[PET-MAD-S 1.6 (machine-learned potential)] Se1 Te1 Zn2 in P3m1, ε_biax = -0.5% in the (112̄0) plane: lowest zone-centre optic mode frequency (negative when imaginary) = 50.28 1/cm
[LDA] Ni3Zn in Pm-3m, on the lattice of Ni3Si: bulk modulus K = 282 GPa
[r²SCAN+rVV10] Ge1 Ni3 Pt3 Si2 in Pm: density of states within about 0.2 eV of the Fermi energy = 0.228 states/eV per atom
[SevenNet-l3i5 (machine-learned potential)] LiBO2 in P21/c, -2.25% uniaxial strain along [001] (remark: doubtful: it relaxed to a cell whose proportions differ from the given one's by over 8%): volume = 9.8 Å³ per atom [experiment: unstrained LiBO2 (P21/c): volume 9.26 Å³/atom (diffraction)]
[r²SCAN+rVV10] Pd1 Pt1 S2 in R3m: density of states within about 0.2 eV of the Fermi energy = 0.507 states/eV per atom, average Fermi velocity = 6.042 10⁵ m/s
[PET-OMAD-S (machine-learned potential)] Ge5 Si3 Sn2 in Imm2, ε_biax = -2% in the (001) plane: volume = 23.4 Å³ per atom
[PBEsol] alpha-lithium nitride, ε_[0001] = +0.5%, uniaxial: unit-cell parameter a = 3.608 Å, unit-cell edge length c = 3.868 Å, mass density = 1.326 g/cm^3, mean NN distance = 2.009 Å, shortest N–X distance (X in the first shell) = 1.934 Å, d_max from N to its first coordination shell = 2.083 Å [experiment: unstrained Li3N (P6/mmm): density 1.28 g/cm³; unstrained Li3N (hexagonal, P6/mmm): a = 3.652, c = 3.866 Å]
[LDA] Co1 Mn1 Ni2 in C2/m: mass density = 9.690 g/cm^3, mean NN distance = 2.391 Å, unit-cell parameter a = 8.048 Å, lattice parameter b = 2.396 Å, unit-cell edge length c = 4.170 Å, conventional unit cell angle β = 99.70 deg
[r²SCAN] Br4 Na2 Zn1 in Pnma, ε_biax = -1.5% in the (001) plane: unit-cell parameter a = 14.26 Å, lattice parameter b = 8.327 Å, unit-cell edge length c = 6.811 Å, mass density = 3.539 g/cm^3, mean NN distance = 2.555 Å, shortest Na–X distance (X in the first shell) = 2.903 Å [experiment: Br4 Na2 Zn1 (Pnma): a = 14.463, b = 8.53, c = 6.766 Å (diffraction, on the paper's own axes)]
[PBE] La2ScAlO6 in P4/mmm, at 2 GPa: electron effective mass m* = 0.64 m_e
[PBE+U] Cs1 O10 Sr2 V3 in P4/mmm: largest atomic spin magnetic moment = 0.000 μ_B
[PBE] La2YAlO6 in Amm2: calculated energy gap = 2.86 eV
[MACE-MPA-0 (machine-learned potential)] As4 Co1 Cr3 in P2/m: volume = 15.7 Å³ per atom
[PBEsol] Co6 Nb1 Ti1 in P4/mmm, ε_biax = -0.75% in the (001) plane: density of states within about 0.2 eV of the Fermi energy = 1.117 states/eV per atom, E_strain = 1.513 meV/atom, average in-plane stress (σxx + σyy)/2 (tensile > 0) = -2.673 GPa
[PBE] ZrO₂ (zirconium oxide) in Fm3̄m, fixed CeO₂ cell: electron effective mass m* = 1.03 m_e
[PBE] GeSn5 in P3m1: density of states within about 0.2 eV of the Fermi energy = 0.088 states/eV per atom
[SCAN] Na2BaNBr in P4/mmm: density of states within about 0.2 eV of the Fermi energy = 0.276 states/eV per atom
[HSE06@PBE] Ge1 O6 Si1 Sn1 in P2: calculated minimum direct energy gap = 4.557 eV
[PET-OMat-S (machine-learned potential)] Co4 Ta1 W1 in F4̄3m: bulk modulus K = 232 GPa
[PBEsol] C5 Hf1 N1 Nb3 Ti2 in Cm: shortest N–X distance (X in the first shell) = 2.112 Å, d_max from N to its first coordination shell = 2.275 Å
[PBE] MgGeN₂ (magnesium germanium nitride) in P3m1: lowest zone-centre optic mode frequency (negative when imaginary) = 158.1 1/cm
[PBEsol] Cu2 Ni1 Sn1 in Pm, ε_[100] = -1%, uniaxial: volume = 13.2 Å³ per atom [experiment: unstrained Cu2 Ni1 Sn1 (Fm-3m): volume 13.26 Å³/atom (diffraction)]
[PBEsol] Mg1 O4 Zn3 in Amm2, ε_[010] = -1.6%, uniaxial: volume = 11.8 Å³ per atom
[PBEsol] Li1 Ru1 Sn4 in I4/mcm: volume = 20.6 Å³ per atom [experiment: volume 20.43 Å³/atom (diffraction)]
[PET-OMat-S (machine-learned potential)] ZnS (zinc(II) sulfide) in P6₃/mmc: total-energy difference E − E_P63mc = 343.4 meV/atom
[GFN1-xTB (tight binding)] Mo1 S1 Se3 W1 in P3m1 (remark: doubtful: it relaxed to a cell whose proportions differ from the given one's by over 8%): hole effective mass (harmonic mean over directions) = 0.705 m_e
[PBEsol+D3(BJ)] SrPbAsBr in Pmm2, on the lattice of SrPbAsI: calculated minimum direct energy gap = 1.044 eV
[PBE+U] LiMn4Fe3O12 in Im-3: magnetic moment = 0.05 μB per atom
[GW (G₀W₀@PBE)] rock-salt lead sulphide: calculated minimum direct energy gap = 0.602 eV [experiment: smallest direct gap 0.41 eV (rocksalt, 300 K, direct)]
[GFN1-xTB (tight binding)] W2SSe3 in C2/m, +4.5% shear strain between [010] and [100]: calculated minimum direct energy gap = 1.672 eV
[PET-OMAD-S (machine-learned potential)] NaNbSe2 in P63/mmc: C44 = 31.53 GPa
[vdW-DF-cx] Bi1 Hf1 K1 O6 Sr1 in F4̄3m: calculated minimum direct energy gap = 1.026 eV